Calculated properties

When trigonal Cs2Sc9Te12 (P-31m, No. 162) is calculated with r2SCAN+rVV10, the K0 is 38 GPa. When triclinic Au2In22ZrGe8S44 (P-1, No. 2) (spin-unpolarized) is calculated with r2SCANh, the E_form is -0.6 eV/atom. We ran HSE06 hybrid DFT on hexagonal K6OS2 (P-62m, No. 189) and found that its calculated lowest direct bandgap is 3.06 eV. We ran an optimally tuned hybrid (PBE-based) on rutile SnO2 (P42/mnm) and found that its tuned percentage of short-range HF exchange is 25.3 % and its mean-square spread of the Wannier orbital chosen for optimal tuning is 0.88 Å². We ran r2SCAN0 on SrO2 (C2/c) and found that its calculated lowest direct bandgap is 6.67 eV and its crystal density is 4.60 g/cc. Experimentally, SrO2 (I4/mmm) has a density of 4.78 g/cm³. When the (112) surface of RbTlPdI4 (P4/mmm) (against: TiO2) is calculated with HSE06, as a correction to r2SCAN+rVV10 (remark: about 1.2 eV less on a face of like energy), the HSE06 ionisation potential (IP) is 6.20 eV and the depth of the HSE06 conduction band minimum below the vacuum level is 4.62 eV. When rhombohedral Sc6Hf4C8Bi (R-3m, No. 166) is calculated with r2SCAN meta-GGA, the E_form is -0.8 eV/atom. When monoclinic KSi3P2 (C2/m, No. 12) is calculated with r2SCAN+rVV10, the calculated energy band gap is 0.8 eV. We ran r2SCAN+rVV10 on La5Sb4Te3 (I4/mmm) and found that its E_form is -1.4 eV/atom. When monoclinic Na7MgScGe4Se12 (P2, No. 3) is calculated with r2SCAN meta-GGA, the total magnetic moment per atom is 0.0 μB per atom. When orthorhombic SrGeOSe2 (P212121, No. 19) is calculated with HSE06 hybrid DFT, the calculated lowest direct bandgap is 3.39 eV. As measured, it has a band gap of 3.16 eV (UV-vis diffuse reflectance). When AgAu3Sc4O8 (P63/mmc) is calculated with the study of doping limits (r2SCAN, against HSE06's band edges), the n-type doping limit (E_CBM − EF) is 1.83 eV. When hexagonal Hf3InB5 (P-6m2, No. 187) is calculated with DFT (PBEsol), the K0 is 192 GPa. When Ir5Pt6Cu4 (P-3m1) is calculated with r2SCAN meta-GGA, the crystal density is 18.81 g/cc, the signed distance to the hull of all other phases (positive above) is 24 meV/atom, the crystal binding energy relative to isolated atoms is 5.75 eV/atom and the N(EF) is 0.74 per eV per atom. When rhombohedral Ca15Sn16RuO48 (R3, No. 146) is calculated with B3LYP, the V/N is 14 Å3/atom. When tetragonal Rh2TiSn (P4/mmm, No. 123) is calculated with r2SCAN meta-GGA, the total magnetic moment per atom is 0.0 μB per atom.